Rh₄Ni₅(100) surface in No. 139, thickness t = 11.6 Å; HSE06 hybrid DFT; calculated energy band gap 0.0 eV
ScNbSi in No. 139; r2SCAN meta-GGA; calculated energy band gap 0.0 eV
potassium difluoroiodate (KIO₂F₂) in No. 29, (100) face, thickness t = 4.1 Å; mBEEF; calculated energy band gap 4.8 eV
Zr4SnC2Se in P-6m2, (11-20) surface, 6.8 Å film; HSE03; calculated energy band gap 0.0 eV
Zr6Co6Li2Ni in Immm; DFT (PBEsol); calculated energy band gap 0.0 eV
BaAuIn2Ge in I4mm, (100) surface, 7.0 Å film; HSE06 hybrid DFT; calculated energy band gap 0.0 eV
Sc4PtNi2Au in R-3m, (11-20) surface, 9.1 Å film; DFT (PBEsol); calculated energy band gap 0.0 eV
LaRu₂Ge₂(100) surface in No. 139, thickness t = 6.4 Å; HSE12s; calculated energy band gap 0.0 eV
MgHg4STe4 in I-4m2, (100) surface, 9.1 Å film; N12-SX; calculated energy band gap 1.3 eV
YNbSi(100) surface in No. 129, thickness t = 5.9 Å; DFT-LDA; calculated energy band gap 0.0 eV
Ca₂AuGa in No. 225; HSE06 hybrid DFT; calculated energy band gap 0.0 eV
V₂Mo₁₃(010) surface in No. 2, thickness t = 12.7 Å; DFT (PBEsol); calculated energy band gap 0.0 eV
Y₅Sn₃(101) surface in No. 140, thickness t = 10.8 Å; HSE06 hybrid DFT; calculated energy band gap 0.0 eV
LiInSi2O6 in C2/c, (001) surface, 5.1 Å film; r²SCAN+D3(BJ); calculated energy band gap 2.0 eV
AgInSeTe(112̄0) surface in No. 160, thickness t = 6.7 Å; DFT-LDA; calculated energy band gap 0.3 eV
Pd₅Se in No. 12; r²SCAN+SOC; calculated energy band gap 0.0 eV
barium hexafluorosilicate (BaSiF₆) in No. 225, (001) face, thickness t = 12.8 Å; DFT-LDA; calculated energy band gap 6.2 eV
SrPtGa(112̄0) surface in No. 187, thickness t = 10.8 Å; DFT (PBEsol); calculated energy band gap 0.0 eV
MgZnGa4Se6Te2 in C2; HSE12; calculated energy band gap 2.1 eV
GaAlAsSb(010) surface in No. 26, thickness t = 14.4 Å; HSE12s; calculated energy band gap 0.9 eV
hafnium monoboride (HfB) in No. 63, (001) face, thickness t = 11.2 Å; DFT (PBEsol); calculated energy band gap 0.0 eV [observed: bulk HfB (cubic, Fm-3m): band gap 0 eV (a metal, no gap)]
Fr₃As(0001) surface in No. 194, thickness t = 22.7 Å; r2SCAN meta-GGA; calculated energy band gap 0.0 eV
germanium selenide (GeSe) in No. 194; r²SCAN+rVV10; calculated energy band gap 0.0 eV [observed: GeSe (orthorhombic): band gap 1.2 eV (approximate value)]
MgHgZn₂Se₂S₂ in No. 8; r²SCAN+D4; calculated energy band gap 1.4 eV
IrPt in I41/amd; optPBE-vdW; calculated energy band gap 0.0 eV
alpha-magnesium sesquicarbide(100) surface, thickness t = 10.5 Å; HSE06 hybrid DFT; calculated energy band gap 2.0 eV
cesium hexachlorostannate (Cs₂SnCl₆) in No. 164; HISS; calculated energy band gap 4.8 eV [observed: Cs2SnCl6 (Fm-3m): optical gap 4.89 eV (powder, diffuse reflectance)]
BaPdIn in No. 198; HSE06 hybrid DFT; calculated energy band gap 0.0 eV
Zn₃SSe₂ in No. 9; M06; calculated energy band gap 3.1 eV
Ba₃Pd₂Cu₂(010) surface in No. 12, thickness t = 6.6 Å; HSE06 hybrid DFT; calculated energy band gap 0.0 eV
Zr₂TiPdTe₈ in No. 6; HSE06 hybrid DFT; calculated energy band gap 0.0 eV
Ag₄CuAl₃(110) surface in No. 10, thickness t = 9.8 Å; HSE06 hybrid DFT; calculated energy band gap 0.0 eV